| compound | space group | case | method | atomic volume [Å³/atom] | experiment |
|---|---|---|---|---|---|
| Al3As2Sb | #119 | -2% biaxial strain parallel to (001) | r2SCAN meta-GGA | 24.4 | - |
| Hg4SeTe3 | R3m | -0.5% uniaxial strain along [0001] | DFT (PBE) | 35.4 | - |
| La3ScO4Cl4 | #107 | - | DFT (PBE) | 19.1 | - |
| BaTiO3 | Amm2 | - | DFT-LDA | 12.4 | volume = 12.87 Å³/atom (diffraction) |